{"compound": "NiF3 (nickel trifluoride)", "space_group": "Fm-3m", "method": "r²SCAN+U", "density [g/cm³]": 3.71}
{"compound": "AuCsS3", "space_group": "C2/m", "method": "DFT-HSE06", "calculated least direct gap [eV]": 2.32}
{"compound": "GeScTe", "space_group": "P4/nmm", "method": "DFT-r2SCAN", "magnetic moment [μB/atom]": 0.00}
{"compound": "Na3As (sodium arsenide)", "space_group": "Fm-3m", "method": "DD-RSH-CAM with spin-orbit coupling", "calculated excess of the least direct gap over the band gap by DD-RSH-CAM [eV]": 0.00}
{"compound": "Cl2K2Na2O", "space_group": "I4/mmm", "method": "DFT-r2SCAN", "magnetic moment [μB/atom]": 0.00}
{"compound": "GeMoSi", "space_group": "P4/mmm", "system": "non-spin-polarized", "method": "DFT-r2SCAN", "density [g/cm³]": 7.67, "cohesive energy [eV/atom]": 4.98, "states at Fermi level [per eV per atom]": 0.084}
{"compound": "PbS", "space_group": "P21/m", "expt.": "PbS (Fm-3m): cohesive energy 574.2 kJ/mol (standard enthalpy of atomisation at 298 K); PbS (galena, Fm-3m): density 7.58 g/cm³ (298 K, approximate)", "method": "DFT-r2SCAN", "density [g/cm³]": 3.51, "energy above competing phases [meV/atom]": 127, "cohesive energy [eV/atom]": 3.42}
{"compound": "CsRuO3", "space_group": "P-6m2", "method": "r²SCAN, with faces that PET-OMat relaxed and DFT didn't", "formation energy of a 5 nm particle, from slabs that a learned potential alone relaxed [eV per atom]": -1.376}
{"compound": "Ba3Ti3O6(BO3)2", "space_group": "P-62m", "expt.": "volume 13.03 Å³/atom (diffraction)", "method": "DFT-PBE", "volume [Å³/atom]": 13.1}
{"compound": "Br11Cu4Rb4", "space_group": "P4/mmm", "method": "r²SCAN+rVV10", "largest atomic moment [μB]": 0.26, "magnetisation [T]": 0.01, "size of the spin polarisation at Fermi level [%]": 19, "lead of parallel spins over the best other order [meV per magnetic atom]": 6}
{"compound": "Ti6BiSb", "space_group": "P-4m2", "method": "DFT-PBE", "formation energy [eV/atom]": -0.25}
{"compound": "Cs4CrP2Te", "space_group": "P2/m", "method": "r²SCAN+rVV10", "density [g/cm³]": 3.74, "energy above competing phases [meV/atom]": 119, "cohesive energy [eV/atom]": 2.75}
{"compound": "LiMnSb", "space_group": "P4/nmm", "method": "r²SCAN+rVV10", "density [g/cm³]": 4.58, "cohesive energy [eV/atom]": 3.10}
{"compound": "Ni4P2Ti", "space_group": "P42/mnm", "method": "DFT-r2SCAN", "magnetic moment [μB/atom]": 0.10}
{"compound": "F6FeLiMg", "space_group": "P-421m", "method": "r²SCAN+U", "magnetic moment [μB/atom]": 0.00}
{"compound": "CaMnNi2P2", "space_group": "P-3m1", "method": "DFT-PBEsol", "volume [Å³/atom]": 14.2}